MS2 gives tetragonal Ra$_{2}$SrHf$_{2}$O$_{7}$ (space group I4/mmm, No. 139) a computed E$_{gap}$ of 3.9 eV.

DFT (PBEsol) gives tetragonal YRu$_{2}$SiP (space group I4mm, No. 107) a K$_{0}$ of 178 GPa.

hybrid DFT (HSE06) gives tetragonal ZnSnO$_{2}$ (space group I4mm, No. 107) a computed E$_{gap}$ of 2.3 eV.

HISS predicts that ScFe4Au (space group F-43m) has an average DOS within approximately ±0.2 eV of the Fermi level of 0.376 states/eV per atom, a spin polarisation in the vicinity of the Fermi level of -14.71 % and a maximum local spin moment of 3.045 μB.

HISS gives ε-molybdenum trioxide a computed direct gap E$_{g}$,dir of 4.941 eV. When MoO3 (orthorhombic alpha-MoO3, Pnma) is measured, the smallest direct gap is 3.2 eV (nanostructure, diffuse reflectance spectroscopy).

DFT (LDA) predicts that LaScSb (space group P4/nmm) has an average DOS within approximately ±0.4 eV of the Fermi level of 1.254 states/eV per atom.

SevenNet-l3i5 (machine-learned potential) gives YInSe2 (space group R3m) (remark: without LO-TO splitting) a highest Γ-point phonon frequency of 158 1/cm.

r²SCAN+D3(BJ) predicts that orthorhombic Cd$_{4}$SnTe$_{5}$ (space group Imm2, No. 44) has a V/N of 37 Å³ per atom.

rVV10 gives trigonal ZrPtSe$_{2}$Te$_{2}$ (space group P3m1, No. 156) (uniaxial strain ∥ [11$\bar{2}$0]: -0.75%) (remark: without LO-TO splitting) a highest Γ-point phonon frequency of 224 1/cm.

hybrid DFT (HSE06) predicts that orthorhombic YPb$_{2}$ (space group Cmcm, No. 63) (+1.5% equibiaxial strain in (100)) has a V/N of 29 Å³ per atom. In experiments on unstrained YPb2 (Cmcm), the volume is 27.77 Å³/atom (diffraction).

DFT (LDA) gives CrB-type YGe (under +1.2% shear between [010] and [100]) an average DOS within approximately ±0.2 eV of the Fermi level of 0.493 states/eV per atom, an avg. Fermi velocity v$_{F}$ of 4.590 10⁵ m/s, a strain-induced change in total energy of 0.541 meV/atom and a shear stress of 0.668 GPa.

PBEsol+D3 predicts that trigonal SrMg$_{2}$As$_{2}$ (space group P$\bar{3}$m1, No. 164) has a V/N of 24 Å³ per atom.

GW (G0W0 from PBEsol) gives tetragonal Cu$_{2}$InGaSe$_{4}$ (space group I$\bar{4}$, No. 82) a computed E$_{gap}$ of 1.9 eV.

optPBE-vdW predicts that orthorhombic K$_{2}$Ag$_{4}$BiAs (space group Pmm2, No. 25) has a V/N of 28 Å³ per atom.

DFT (r2SCAN) predicts that triclinic AuCuInGaTe$_{3}$Se (space group P1, No. 1) has a Hill-averaged shear modulus G$_{H}$ of 18.49 GPa, a Young's modulus E in the Hill approximation of 47.38 GPa, a mixing enthalpy with respect to I$\bar{4}$ AuCuInGaTe$_{4}$ and I$\bar{4}$ AuCuInGaSe$_{4}$ of 8.259 meV/atom, an isotropic Poisson ratio (VRH) of 0.281, a polycrystalline longitudinal sound velocity of 3.050 km s⁻¹ and a polycrystalline transverse sound velocity of 1.683 km s⁻¹.

DFT (PBEsol) gives trigonal Fr$_{3}$HBr$_{2}$ (space group P$\bar{3}$m1, No. 164) an ε(0) of 8.